BeCH4Cl2 (Ama2, orthorhombic) was studied in r2SCAN+D3, where its enthalpy of formation equals -0.78 eV per atom.
Within r2SCAN+rVV10, WSeS (R3m, rhombohedral) is found to have an enthalpy of formation of -0.76 eV per atom.
Within r2SCAN meta-GGA, Ag2HgAl2Se5 (Cm) is found to have an enthalpy of formation of -0.61 eV per atom.
Within r2SCAN meta-GGA, NH4B9N9(BF3)(B2F7) (P1, triclinic) is found to have an enthalpy of formation of -1.86 eV per atom.
Within r2SCAN+rVV10, hafnium tin sulfide (HfSn2S6) (P-31m, trigonal) is found to have an enthalpy of formation of -0.88 eV per atom.
Within DFT-LDA, cesium tin oxide (Cs2Sn2O3) (R-3m, rhombohedral) is found to have an enthalpy of formation of -1.64 eV per atom.
calcium gallium bromide (CaGaBr3) (R-3, rhombohedral) was studied in vdW-DF3-opt2, where its enthalpy of formation equals -1.47 eV per atom.
magnesium beryllium boride (MgBe2B2) (P-3m1, trigonal) was studied in r2SCAN meta-GGA, where its enthalpy of formation equals 0.49 eV per atom.
ErPO4 (I41/amd, tetragonal) was studied in r2SCAN meta-GGA, where its enthalpy of formation equals -3.34 eV per atom. When it is measured, the formation enthalpy is -1985 kJ/mol (powder, 298 K, oxide-melt drop solution calorimetry).
manganese silver arsenide (MnAgAs) (P4/nmm, tetragonal) was studied in r2SCAN+rVV10, where its enthalpy of formation equals -0.20 eV per atom.
KIrCdH6 (F-43m) was studied in vdW-DF3-opt2, where its enthalpy of formation equals -0.14 eV per atom.
barium protactinium phosphide (BaPaP2) (R-3m, rhombohedral) was studied in r2SCAN meta-GGA, where its enthalpy of formation equals -1.38 eV per atom.
palladium platinum sulfide (PdPtS2) (Pmmm, orthorhombic) was studied in r2SCAN meta-GGA, where its enthalpy of formation equals -0.50 eV per atom.
Within r2SCAN meta-GGA, Na5Sr4Nb7O24 (R3) is found to have an enthalpy of formation of -2.92 eV per atom.
Within r2SCAN meta-GGA, Li2BeSiS4 (I-42m, tetragonal) is found to have an enthalpy of formation of -1.17 eV per atom.
Within r2SCAN meta-GGA, LuAgZnS3 (R3m) is found to have an enthalpy of formation of -1.32 eV per atom.